Simulation summary

formula; space group; case; functional; remark; result; expt.
ZnAl2; Immm; -; PBEsol; -; density of states within about 0.4 eV of the Fermi level 0.348 states/eV per atom; -
tetragonal BaO2; I4/mmm; Ca substituting for Ba, 1 in 8; PBEsol; -; "lattice constant a 3.769 Å; lattice constant c 6.660 Å; mean distance from the doped site to its 10 nearest neighbours 2.620 Å; change in volume per atom -1.587 %"; -
zuktamrurite (FeP2); -; (010) face, 11.3 Å film; PW91; doubtful: it includes the strain energy of another functional's geometry; surface energy 1.68 J/m2; -
ordered Ta0.6Nb0.4C; R-3m; Nb-site Ti, 1 in 8; MACE-MPA-0 (machine-learned potential); -; substitution energy -0.98 eV; -
ordered Hf0.5Ti0.5S2; P2/m; 2D sheet, 1 layer; PBE+D3(BJ); -; electron affinity 5.63 eV; -
ordered Mg0.75Zn0.25O; R-3m; (11-20) face, 7.6 Å film; PBE+D3(BJ); -; electron affinity 2.99 eV; -
vacancy-ordered double perovskite Cs2PtCl6; -; -; r2SCAN; -; volume 30.5 Å³/atom; volume = 29.35 Å³/atom (diffraction)
Pt3CuAl4; R3; Cu-site Li, 1 in 4; r2SCAN; doubtful; density of states within about 0.4 eV of the Fermi level 0.210 states/eV per atom; -
NaNbO3; R3c; (11-20) face, 11.0 Å film; PBE; doubtful: it includes the strain energy of another functional's geometry; surface energy 0.77 J/m2; -
CdZnSSe; R3m; (11-20) face, 10.0 Å film; r²SCAN+D3(BJ); -; electron affinity 4.01 eV; -
Cd4S2SeTe; Cm; (010) face, 6.4 Å film; r2SCAN; -; calculated band gap 2.14 eV; -
hexagonal La2O3; -; -; PBEsol; -; "calculated widest gap near the Fermi level 3.792 eV; calculated gap between filled and empty levels 3.792 eV"; band gap = 6.0 eV
Pd; Fm-3m; (111) surface, 8.9 Å film; revPBE; -; work function 4.98 eV; work function = 5.67 eV ((111) face, from a review of measurements)
Zr4N4Cl3Br; -; 2D sheet; HSE06@PBE; doubtful; electron affinity 4.06 eV; -
PtNiGeSi; P2_1/m; (010) face, 7.2 Å film; PBE; -; density of states within about 0.2 eV of the Fermi level 0.559 states/eV per atom; -
hcp Y; -; (11-20) face, 9.0 Å film; PBEsol; -; surface energy 1.12 J/m2; -
Pt2Si; I4/mmm; -; LDA; -; calculated band gap 0.00 eV; -
CsRbO6Cl2; R3m; Te substituting for Cl (site 2 of 2), 1 in 6; PBE; -; "net spin moment of the cell 1 μB; largest spin moment on one atom 0.200 μB"; -
AgVOSe; Pmm2; O-site N, 25% N; r2SCAN; -; "density of states within about 0.4 eV of the Fermi level 0.331 states/eV per atom; spin polarisation near the Fermi level 93.52 %; net spin moment of the cell 6.997 μB; largest spin moment on one atom 1.928 μB"; -
Ta3CP2; R32; -; r2SCAN; -; formation energy -0.59 eV/atom; -
rock-salt AlN; -; (001) face, 8.1 Å film; PBEsol; -; "mean distance to the nearest neighbour 2.010 Å; distance between the film's outermost nuclei 6.154 Å; shortest distance between two atoms 1.998 Å"; -
Sn2GeBi3Sb3Se12; -; 2D sheet; revPBE; doubtful: it includes the strain energy of another functional's geometry; formation energy -0.28 eV/atom; -
In2AlN3; Imm2; (010) face, 15.2 Å film; PBE; -; calculated band gap 0.63 eV; -
ordered LiCl0.6Br0.4; R-3m; -; PET-MAD-S 1.6+D3(BJ) (machine-learned potential); -; bulk modulus 34 GPa; -
wurtzite BN; -; (10-10) face, 15.5 Å film; PBEsol; -; electron affinity 2.73 eV; BN (cubic, F-43m): electron affinity = -0.3 eV
ordered Mg0.5Zn0.5O; I4_1/amd; (001) face, 4.3 Å film; LDA; -; electron affinity 3.43 eV; -
OsRu3P8; C2/m; -; PET-OMat-S (machine-learned potential); -; formation energy -0.60 eV/atom; -
HfZr2TiN4; R3m; N-site O (next to 3 Hf and 3 Ti), 1 in 16; PBE; -; "lattice constant a 3.193 Å; lattice constant c 31.13 Å; mean distance from the doped site to its 6 nearest neighbours 2.317 Å; change in volume per atom 0.299 %"; -
NbMoSe4; Pmma; Se-site As (next to 1 Mo and 2 Nb), 1 in 16; vdW-DF-cx; doubtful: the cells may differ in a second way, such as a distortion that only some of them made, so their differences needn't come from the stated change; density of states within about 0.4 eV of the Fermi level 0.521 states/eV per atom; -
TaW2N3; P-6m2; (11-20) face, 4.4 Å film; r²SCAN+SOC; -; calculated band gap 0.00 eV; -
Cd3MgZn2S4Se2; P3m1; -; PBEsol; -; volume 23.7 Å³/atom; -
L12 AuCu3; Pm-3m; -; r2SCAN; -; density of states within about 0.4 eV of the Fermi level 0.277 states/eV per atom; -